crystal, space group, case, measured, method, remark, calculated band-gap energy [eV]
Al3In3P5Sb, P3m1, -, -, optB86b-vdW, -, 0.00
Ta4Ni7Ir, C2/m, -, -, DFT-HSE06, -, 0.00
Nb3Ta, P4/nmm, on the lattice of TaW3, -, optB86b-vdW, -, 0.00
HfPd2Ag, P4/mmm, -, -, HISS, -, 0.00
TlK2Cl3, Immm, -, -, DFT-r2SCAN, -, 4.37
HfTi2Te6, P-31m, -2% biaxial strain in the (0001) plane, -, MS-B86bl, -, 0.00
ScLa4, R-3m, at 2 GPa, -, optB88-vdW, -, 0.00
weberite-type TaLa3O7, -, +0.5% uniaxial strain along [100], "unstrained TaLa3O7 (orthorhombic weberite, Cmcm): band gap = 4.6 eV", evGW0@r2SCAN, -, 5.73
1T-TaSe2, -, "+1.6% uniaxial strain along [11-20], other dimensions held", "unstrained TaSe2 (P63/mmc): band gap = 0 eV (a metal, no gap)", HSE06+D3(BJ), -, 0.00
BeS, P-3m1, on the lattice of BeSe, unstrained BeS (F-43m): band gap = 5.5 eV, HSE06+D3, -, 4.66
Cu3Nb4, P6/mmm, -, -, LDA+SOC, -, 0.00
V4CoTiHf2Ge4, Amm2, -, -, DFT-r2SCAN, -, 0.00
Pb3Co2Mn, Cmmm, -, -, HSEsol, -, 0.00
Mg3Mn3Se4Te2, P3m1, +1% biaxial strain in the (0001) plane, -, DFT-HSE06, not the ground state, 1.46
Y2C, Cmcm, -, "Y2C (R-3m): band gap = 0 eV (metallic, no gap)", r2SCAN+SOC, -, 0.00
MgHgS2, P3m1, -, -, DFT-HSE06, -, 1.54
Cd2BeTe3, P3m1, -, -, DFT-r2SCAN, -, 1.60
SnSTe, P-6m2, on the lattice of TiSTe, -, DFT-HSE06, -, 0.00
NbAlO4, I4_1md, -, -, HSE12s, -, 4.06
Cu2SrSiSe2Te2, C2, -, -, DFT-HSE06, -, 1.71
MgCd3SSe3, R3m, -, -, DFT-HSE06, -, 1.84
V2ScYO8, I-4, -0.75% biaxial strain in the (001) plane, -, DD-r2SCANH, -, 4.63
Ta8Ga, I4/mmm, -, -, DFT-HSE06, -, 0.00
Co9Ti2Ta, P-3m1, -, -, DFT-r2SCAN, -, 0.00
AlMnF5, Immm, -, -, DFT (LDA), -, 1.97
PtTiSi, F-43m, +1% biaxial strain in the (110) plane, -, DFT-PBEsol, -, 0.80
AlCd4Ir4B, C2/m, -, -, DFT-PBEsol, -, 0.00
CsCuF5, Immm, -, -, HISS, -, 0.00
In2GaRbCl6, R3, on the lattice of RbScIn2Cl6, -, DFT-HSE06, -, 3.96
Sn3Co2Mn, Cmmm, +1% biaxial strain in the (100) plane, -, DFT-r2SCAN, -, 0.00
Au2Mn, I4/mmm, on the lattice of TiAu2, -, HISS, -, 0.00
Mo2BaK2O8, R-3m, +2% uniaxial strain along [1-100], -, r2SCAN0, -, 7.05